Calculated properties

At the r2SCAN level, AuRb3Si4 (Pmmn) shows a mean atomic volume of 32.0 Å3/atom.
According to r2SCAN, ScNaSi2O6 pyroxene has a mean atomic volume of 11.4 Å3/atom. As measured, it has a volume of 11.38 Å³/atom (diffraction).
At the r2SCANh level, Cu16YbBa7O16 (I-42m) shows a mean atomic volume of 16.0 Å3/atom.
At the r2SCAN+rVV10 level, CuCa2O2Br2 (I4/mmm) shows a mean atomic volume of 18.2 Å3/atom. Experimentally, it has a volume of 18.52 Å³/atom (diffraction).
According to r2SCAN, Zn2Pd3Sr (P6/mmm) has a mean atomic volume of 18.2 Å3/atom.
According to r2SCAN, Cu15Al4Ge (P4/mmm) has a mean atomic volume of 12.1 Å3/atom.
According to r2SCAN, VHfN2 (P63/mmc) has a mean atomic volume of 10.7 Å3/atom.
At the r2SCAN level, GaNi3Mn (C2/m) shows a mean atomic volume of 11.6 Å3/atom.
At the HSE06+D3 level, InTeO3F (P21/c) shows a mean atomic volume of 14.2 Å3/atom. As measured, InTeO3F (P21/c) has a volume of 14.35 Å³/atom (293 K, diffraction).
According to r2SCAN, Mn4SiP (Pnma) has a mean atomic volume of 12.5 Å3/atom.
According to r2SCAN, Ga15CuSi16O48 (Cm) has a mean atomic volume of 11.4 Å3/atom.
According to r2SCAN, Al2SiO4(OH)2 (Pna21) has a mean atomic volume of 8.1 Å3/atom.
At the r2SCAN+D4 level, TeSe2 (R-3m) shows a mean atomic volume of 28.3 Å3/atom.
According to r2SCAN, high-temperature V3O5 has a mean atomic volume of 10.1 Å3/atom. When it is measured, the volume is 10.17 Å³/atom (diffraction).
At the r2SCAN level, zinc-blende ZnSe (F-43m) shows a mean atomic volume of 22.8 Å3/atom. Experiment gives it a volume of 22.76 Å³/atom (diffraction).
At the r2SCAN level, Sn2Cs2O3 (Pnma) shows a mean atomic volume of 27.8 Å3/atom. Experimentally, it has a volume of 26.63 Å³/atom (diffraction).
According to r2SCAN+rVV10, δ-NbN has a mean atomic volume of 10.7 Å3/atom. Experimentally, it has a volume of 10.52 Å³/atom (diffraction).
According to r2SCAN+rVV10, HgY3Te2 (Immm) has a mean atomic volume of 28.6 Å3/atom.
At the r2SCAN level, delta-Ga3Ni5 shows a mean atomic volume of 11.5 Å3/atom. As measured, it has a volume of 11.92 Å³/atom (diffraction).
At the r2SCAN level, BeSiP2 (I-42d) shows a mean atomic volume of 16.7 Å3/atom.
According to r2SCAN+rVV10, Bi7Pd2Ba3 (Cmmm) has a mean atomic volume of 31.6 Å3/atom.
According to r2SCAN, LaAgOS (P4/nmm) has a mean atomic volume of 18.8 Å3/atom. In the lab, it shows a volume of 18.53 Å³/atom (diffraction).
According to r2SCAN+rVV10, TaGa11La6O28 (C2) has a mean atomic volume of 13.0 Å3/atom.
At the r2SCAN level, Y2Pt7Ga12 (P-6) shows a mean atomic volume of 16.9 Å3/atom.